When hexagonal BAs (P-6m2, #187) is calculated with hybrid DFT (HSE06), the calculated VBM–CBM gap is 0.85 eV. Measurements on BAs (cubic (zinc blende), F-43m) find a band gap of 1.82 eV (single crystal, 300 K, UV-visible absorption).
When monoclinic In2Al4NP5 (Cm, #8) (+0.75% uniaxial strain along [100]) is calculated with DFT (r2SCAN), the strain energy is 0.440 meV per atom and the uniaxial stress σ (positive in tension) is 0.976 GPa.